First-principles data

[HSE] BaSeCl (Immm): density ρ = 4.075 g/cm³, average nearest-neighbor distance ⟨d_NN⟩ = 2.882 angstrom, lattice parameter a = 4.616 angstrom, lattice parameter b = 5.842 angstrom, c lattice constant = 15.22 angstrom, avg. NN distance at the Cl site (4 neighbors) = 3.153 angstrom
[r²SCAN] Sn₂InCo₄Sb (No. 139): volume per atom = 17.0 Å³ per atom
[PET-OMat-S (machine-learned potential)] Al₆AgNi₃Pt₂ (No. 38): formation energy from the elements = -0.63 eV per atom
[HSE] TiBi₂CaO₆ (No. 146), under 4 GPa pressure: calculated E_g = 4.11 eV
[r2SCAN-L] LaGaPBi (No. 20): calculated E_g = 0.00 eV
[r²SCAN] AgCo₂Ge₄ (No. 166): density ρ = 7.850 g/cm³, average nearest-neighbor distance ⟨d_NN⟩ = 2.420 angstrom, lattice parameter a = 3.832 angstrom, c lattice constant = 25.76 angstrom, mean distance between the Ge site and its first-shell neighbors = 2.650 angstrom
[r²SCAN] CuRh₄Mo (No. 97): density ρ = 10.99 g/cm³, average nearest-neighbor distance ⟨d_NN⟩ = 2.497 angstrom, lattice parameter a = 5.873 angstrom, c lattice constant = 5.004 angstrom, avg. NN distance at the Rh site (5 neighbors) = 2.549 angstrom
[BLYP] MgSnPbTe₃ (No. 44) (remark: doubtful: it includes the strain energy of another functional's geometry): formation energy from the elements = -0.49 eV per atom
[r²SCAN] GaFePdHf (No. 119): volume per atom = 15.1 Å³ per atom
[MACE-MPA-0 (machine-learned potential)] A15 V₃Ge (No. 223), shear strain of +3.6% between the [110] and [001] directions: strain-induced change in total energy = 3.285 meV/atom, stress in shear = 2.254 GPa
[HSE] Ge3Si6C (Imm2): calculated min. direct gap = 0.593 eV
[SevenNet-l3i5 (machine-learned potential)] Y2SbO2 (I4/mmm): volume per atom = 20.1 Å³ per atom
[r2SCAN+D3(BJ)] C₇H₁₀O₅ (No. 4), under 1 GPa pressure: volume per atom = 8.1 Å³ per atom [experiment: C7H10O5 (P21) at ambient pressure: volume 9.03 Å³/atom (100 K, diffraction)]
[r²SCAN] InRu₄Sc₅ (No. 123): formation energy from the elements = -0.63 eV per atom
[HSE] HfZr5Se6 (P-62m): volume per atom = 22.3 Å³ per atom
[r²SCAN] Sn₂GePb (No. 122), +1.5% uniaxial strain parallel to [001]: mean density of states in a window of roughly ±0.2 eV centred on E_F = 0.081 states/eV per atom, strain-induced change in total energy = 0.943 meV/atom, σ_uniaxial (tensile > 0) = 0.647 GPa